DFT results

Experiment gives HoB2 (P6/mmm) a volume of 11.85 Å³/atom (diffraction). With revTPSS, we obtain for holmium diboride (P6/mmm) an average volume per atom of 11.7 Å³ per atom.
Experiment gives CuInS2 (I-42d) a band gap of 1.5 eV (chalcopyrite). With BEEF-vdW, we obtain for chalcopyrite copper indium disulfide (I$\bar{4}$2d) a calculated electronic band gap of 0.00 eV.
Experiment gives GaTiNi2 (Fm-3m) a formation enthalpy of -170 kJ/mol (give or take 0.023, by high-temperature direct reaction calorimetry). With BEEF-vdW, with its ensemble's spread, we obtain for L21 GaTiNi$_2$ a ΔH$_f$ of -0.52 eV atom⁻¹.
Calculations on FeI2 (P-3m1) (on the r2SCAN+U+rVV10 structure) with LAK yield a calculated direct band gap of 0.67 eV.